Computed values

Q: What does r²SCAN give for V2H (P42)?
A: The volume per atom is 9.7 A^3/atom.

Q: What does r²SCAN give for tetragonal Np$_{2}$Ru$_{2}$Sn (P4/mbm)?
A: The volume per atom is 20.6 A^3/atom.

Q: What does r2SCANh give for rhombohedral ordered K$_{0.75}$Li$_{0.25}$NO$_{3}$ (R3m) (no spin)?
A: The volume per atom is 15.0 A^3/atom.

Q: What does r²SCAN give for KCu3S3 (P4/nmm)?
A: The volume per atom is 18.8 A^3/atom.

Task: estimate the r²SCAN result for monoclinic Li$_{2}$HgPd$_{2}$O$_{4}$ (C2/m).
Answer: volume per atom 12.7 A^3/atom

Q: What does r2SCAN+rVV10 give for tetragonal AgNO$_{3}$ (I$\bar{4}$)?
A: The volume per atom is 12.4 A^3/atom.
Measurements on AgNO3 (Pbca) find a volume of 12.97 Å³/atom (diffraction).

Q: What does r2SCAN+rVV10 give for cubic Tl$_{2}$AgCoF$_{6}$ (Fm$\bar{3}$m)?
A: The volume per atom is 14.8 A^3/atom.

Task: estimate the r²SCAN result for Cs2Pb2(CO3)2(O2) (C2/m).
Answer: volume per atom 18.8 A^3/atom

Q: What does HSE06 give for rhombohedral TlBiSe$_{2}$ (R$\bar{3}$m)?
A: The volume per atom is 30.2 A^3/atom.

Q: What does r2SCAN+rVV10 give for monoclinic Tl$_{2}$CuAuS$_{2}$ (C2/m)?
A: The volume per atom is 24.5 A^3/atom.

Task: estimate the r2SCANh result for PbCu2O4 (I41/a).
Answer: volume per atom 10.8 A^3/atom

Task: estimate the r2SCAN+U result for monoclinic CuFe$_{4}$CrO$_{8}$ (C2/m).
Answer: volume per atom 10.5 A^3/atom

Q: What does PBEsol give for tetragonal LaIr$_{2}$Si$_{2}$ (I4/mmm)?
A: The volume per atom is 17.2 A^3/atom.
When it is measured, the volume is 17.18 Å³/atom (diffraction).

Task: estimate the r²SCAN result for orthorhombic CrTiO$_{4}$ (Cmmm).
Answer: volume per atom 10.0 A^3/atom

Task: estimate the r²SCAN result for NdCuSe2 (P21/c).
Answer: volume per atom 22.5 A^3/atom
When it is measured, the volume is 22.06 Å³/atom (diffraction).

Task: estimate the PBE result for tetragonal Be$_{3}$CO$_{2}$N$_{2}$ (P$\bar{4}$m2).
Answer: volume per atom 6.5 A^3/atom

Q: What does r2SCAN+rVV10 give for tetragonal SrI$_{2}$ (P4$_{2}$/m)?
A: The volume per atom is 66.7 A^3/atom.
In the lab, SrI2 (Pbca) shows a volume of 41.45 Å³/atom (diffraction).

Task: estimate the PBEsol result for antifluorite Li$_{2}$S.
Answer: volume per atom 15.1 A^3/atom
Measurements on it find a volume of 15.62 Å³/atom (diffraction).

Task: estimate the r²SCAN result for Li4UZrN4 (C2/m).
Answer: volume per atom 10.9 A^3/atom

Task: estimate the HSEsol result for orthorhombic Cs$_{2}$AlH$_{3}$ (Cmcm).
Answer: volume per atom 26.2 A^3/atom

Task: estimate the HSE06 result for monoclinic Li$_{4}$V$_{5}$O$_{8}$(AsO$_{4}$)$_{3}$ (Pm).
Answer: volume per atom 12.3 A^3/atom

Q: What does r2SCAN+rVV10 give for PoTeSe (R3m)?
A: The volume per atom is 32.9 A^3/atom.

Q: What does r2SCAN+U+rVV10 give for trirutile Cr$_{2}$WO$_{6}$?
A: The volume per atom is 10.3 A^3/atom.
Measurements on it find a volume of 10.28 Å³/atom (diffraction).

Q: What does r²SCAN give for rhombohedral EuSiF$_{6}$ (R$\bar{3}$)?
A: The volume per atom is 13.6 A^3/atom.

Q: What does r2SCAN+rVV10 give for monoclinic ordered K$_{0.5}$Na$_{0.5}$AsTeO$_{6}$ (P2)?
A: The volume per atom is 13.4 A^3/atom.

Task: estimate the PBE result for monoclinic BaMgSn$_{5}$ (Cc).
Answer: volume per atom 36.0 A^3/atom

Q: What does optB86b-vdW give for cubic IrTeBr (P2$_{1}$3)?
A: The volume per atom is 22.5 A^3/atom.

Task: estimate the r²SCAN result for tetragonal CaEuAs (I4/mmm).
Answer: volume per atom 28.3 A^3/atom

Q: What does r2SCAN+rVV10 give for monoclinic Li$_{2}$WO$_{4}$·H$_{2}$O (P2/c)?
A: The volume per atom is 9.9 A^3/atom.

Task: estimate the r²SCAN result for tetragonal ThNi$_{9}$Si$_{4}$ (I4/mcm).
Answer: volume per atom 12.2 A^3/atom

Q: What does r2SCAN+rVV10 give for monoclinic Bi$_{2}$Hf$_{5}$S$_{13}$ (C2/m)?
A: The volume per atom is 24.1 A^3/atom.

Task: estimate the r²SCAN result for orthorhombic Sr$_{5}$Cr$_{4}$O$_{9}$ (Immm).
Answer: volume per atom 13.9 A^3/atom